DFT results

r2SCAN+U run on orthorhombic NiFeHfO₅ in #33 finished: largest atom-resolved magnetic moment = 3.87 μB, saturation magnetic polarisation J_s = 0.00 T, magnetic energy difference ΔE = E_other − E_FM (lowest-energy other order) = -63 meV per magnetic atom
r2SCAN+rVV10 run on orthorhombic Tl₄SnS₃ in #33 finished: density = 7.78 g/cm3, E_hull (compound itself excluded from the hull) = -1 meV atom⁻¹, atomization energy per atom = 3.21 eV/atom; vs experimental value: Tl4SnS3 (tetragonal, P4/ncc): density = 7.84 g/cm³
r²SCAN run on tetragonal Mn₂GaGe in #123, (101) surface plane finished: vacuum work function = 4.06 eV
r²SCAN run on rhombohedral MnIr₂Ga₄ in #166 finished: cell volume per atom = 15.1 A^3/atom
HSEsol run on trigonal BaCd₂P₂ in #164 finished: calculated minimum vertical gap between the valence and conduction bands = 1.52 eV, calculated energy gap including spin-orbit interaction = 1.47 eV, density = 5.68 g/cm3, E_hull (compound itself excluded from the hull) = -86 meV atom⁻¹; vs experimental value: band gap = 1.46 eV (powder, photoluminescence)
r²SCAN run on U2Co2Al in Immm finished: shear modulus of elasticity = 33 GPa, modulus of elasticity in tension = 91 GPa
r²SCAN run on tetragonal Mn₂PdGa₈ in #123 finished: cell volume per atom = 16.9 A^3/atom
r²SCAN run on cubic Lu₂ZnO₄ in #227 finished: density = 8.48 g/cm3, E_hull (compound itself excluded from the hull) = 140 meV atom⁻¹, atomization energy per atom = 6.16 eV/atom